Computed values

(110) MgLaAgIn surface in F-43m, d_slab = 7.7 Å by optB86b-vdW → work function 3.65 eV
TiTa5Nb2 in I4/mmm, neutral Ta antisite on the Nb site, 32-atom supercell, referenced to the pure elements by vdW-DF2 (remark: doubtful: it includes the strain energy of another functional's geometry) → formation energy 0.02 eV
RbAu3Se2 in P-3m1 by HSE06 → calculated band gap 2.50 eV
Li2TaO3 in Fddd, Cd substituting for Li (site 1 of 2), 6.25% Cd by HSE06 → calculated widest gap near the Fermi level 1.337 eV
Sr5O4 in I4/m, (001) surface, 10.4 Å film by HISS+SOC → calculated band gap 0.65 eV
Ti2Si3C5 in Imm2 by r²SCAN → lattice constant a 3.151 Å, lattice constant b 16.32 Å, lattice constant c 4.430 Å
B-type Sc2O3 in C2/m, substitutional Fe on the Sc site (site 3 of 3), 1 out of 12 by r²SCAN → net spin moment of the cell 5 μB, largest spin moment on one atom 3.974 μB
Ni2Ge in P6_3/mmc, substitutional Mn on the Ge site, 25% Mn doping by LDA → density of states within about 0.4 eV of the Fermi level 0.695 states/eV per atom, spin polarisation near the Fermi level 2.16 %, net spin moment of the cell 3.998 μB, largest spin moment on one atom 2.945 μB
HfZrCN in I-4m2, (100) surface, 9.2 Å film by GGA-PBEsol → surface energy 1.69 J/m2
BaAs2Te2Se6 in P-1, (110) surface, 13.0 Å film by GGA-PBEsol → electron affinity 4.13 eV
(010) CaLa2Ni4Ga2 surface in C2/m, d_slab = 8.3 Å by r²SCAN → work function 3.14 eV
(010) ordered Sc0.4In0.4Ga0.2N surface in Immm, d_slab = 9.1 Å by r²SCAN+rVV10 → surface energy 1.27 J/m2
La6Co2Ni in P-31m by GGA-PBEsol → lowest optical phonon at the zone centre (negative if imaginary) 44.83 cm⁻¹
LaCoIn5 in P4/mmm, Sr substituting for La, 1 in 4 by r²SCAN → lattice constant a 4.636 Å, lattice constant c 7.641 Å, mean distance from the doped site to its 12 nearest neighbours 3.315 Å, change in volume per atom 0.117 %
In3Ga4PAs6 in R3m, neutral Ga-on-In antisite (site 1 of 3), 42-atom cell by r²SCAN → calculated widest gap near the Fermi level 0.235 eV, calculated gap between filled and empty levels 0.235 eV
Li2O in Fm-3m, Se substituting for Li, 1 in 16 by r²SCAN+rVV10 → calculated widest gap near the Fermi level 2.601 eV, calculated gap between filled and empty levels 0.310 eV [measured: undoped Li2O (Fm-3m): band gap = 8.0 eV]